Calculated properties

| Crystal | Symmetry | System | Method | Remark | Result | expt. |
|---|---|---|---|---|---|---|
| LiYSSe | R3m | - | HISS | - | atomic volume 21.6 Å3/atom | - |
| AgZnSO4F | C2/c | fixed NaZnSO4F cell | HSE06 | - | lowest ω_opt(Γ) (< 0 if imaginary) 22.57 cm-1 | - |
| Cu3BiSe4 | P-43m | - | PET-OMat-S (machine-learned potential) | without LO-TO splitting | top zone-centre optical mode 188 cm-1 | - |
| PN | C2/m | - | PET-OMat-S+D3(BJ) (machine-learned potential) | - | atomic volume 19.8 Å3/atom | - |
| TaTiN2 | Pmn21 | - | PET-MAD-S 1.6 (machine-learned potential) | - | atomic volume 12.4 Å3/atom | - |
| ScZrAuZn | P4mm | - | PBEsol | - | second-order elastic constant C13 108.3 GPa; second-order elastic constant C33 125.5 GPa; second-order elastic constant C44 55.39 GPa; direction-averaged Drude plasma frequency 3.306 eV; Drude plasma frequency for light polarized in the basal plane 3.528 eV; bare c-axis plasma frequency ω_p,c 2.811 eV | - |
| MgZn3S3Se | Amm2 | ε_biax = -3% in the (001) plane, all other strains zero | r2SCAN | - | theoretical energy band gap 2.70 eV | - |
| MgCd2ZnSe4 | R3m | - | PBEsol | - | lowest ω_opt(Γ) (< 0 if imaginary) 27.96 cm-1 | - |
| CsRb2KH4 | Cmmm | - | r2SCAN+D3(BJ) | - | hole conductivity effective mass (directional harmonic mean) 0.921 m_e; energy of mixing ΔE_mix (reference states: Rb3KH4 and Cs3KH4, both in space group Cmmm) 0.347 meV/atom | - |
| K2NaLiSSe | Pmm2 | +0.5% biaxial strain parallel to (100) | r2SCAN | without LO-TO splitting | top zone-centre optical mode 301 cm-1 | - |
| BaCu2Al | P63/mmc | - | r2SCAN | - | atomic volume 23.0 Å3/atom | - |
| YBi2O4Br | P4/mmm | - | r2SCAN | without LO-TO splitting | top zone-centre optical mode 543 cm-1 | - |
| Cu2GeCl6 | R-3 | fixed Cu2SnCl6 cell | TM | - | theoretical energy band gap 0.75 eV | - |
| SrCaLa2Pt | P4/mmm | - | r2SCAN+SOC | - | near-Fermi-level density of states (DOS, window half-width ≈ 0.2 eV) 1.030 states/eV per atom | - |
| TaPt2SeS4Te | Cm | - | LDA | doubtful: it includes the strain energy of another functional's geometry | enthalpy of formation -0.57 eV atom⁻¹ | - |
| Sn9Si | R3m | +2% biaxial strain parallel to (0001) | HSE06 | - | atomic volume 34.6 Å3/atom | - |
| TiCu3 | Pmmn | - | PET-OMAD-S (machine-learned potential) | without LO-TO splitting | top zone-centre optical mode 268 cm-1 | - |
| LaTaN2O | Pmc21 | - | PBEsol | - | total (electronic + ionic) dielectric constant 89.6 | LaTaN2O (alloy, C2/m): static permittivity = 200 |
| NaHfS2 | R-3m | - | HSE06 | - | lowest ω_opt(Γ) (< 0 if imaginary) 135.7 cm-1 | - |
| TiNi2 | Cmcm | - | PBEsol | - | polycrystalline transverse sound velocity 2.847 km/s; elastic-constant Debye temperature T_D 417.1 K | - |
| Zn4SSe2Te | I-42m | - | Stillinger-Weber (force field) | - | Hill-averaged shear modulus G_H 33.50 GPa; E_Hill 87.63 GPa; second-order elastic constant C11 109.3 GPa; second-order elastic constant C12 55.90 GPa; second-order elastic constant C13 60.22 GPa; second-order elastic constant C33 113.5 GPa | - |
| Ga5As3Sb2 | R3m | - | r2SCAN | - | lowest ω_opt(Γ) (< 0 if imaginary) 37.84 cm-1 | - |
| BiGaSO6 | P312 | - | LDA | doubtful: it includes the strain energy of another functional's geometry | enthalpy of formation -1.63 eV atom⁻¹ | - |
| TaCuAl2 | P4/mmm | - | PET-OMAD-S (machine-learned potential) | - | atomic volume 14.6 Å3/atom | - |